Computed values

[PBE] AuRbTe (P6_3/mmc): calculated band gap = 0.00 eV
[PBE] TlLa3 (Pm-3m): average volume per atom = 32.8 Å³/atom [lab value: volume = 33.75 Å³/atom (diffraction)]
[PBEsol] AuNiHo2Sb2 (P-4m2): E_form = -0.84 eV atom⁻¹
[r2SCAN] Ti4As5 (P-6m2): calculated density = 5.70 g/cc, energy relative to the most stable decomposition products = 64 meV atom⁻¹, cohesive energy (E_coh) = 4.55 eV atom⁻¹, N(E_F) = 0.47 per eV per atom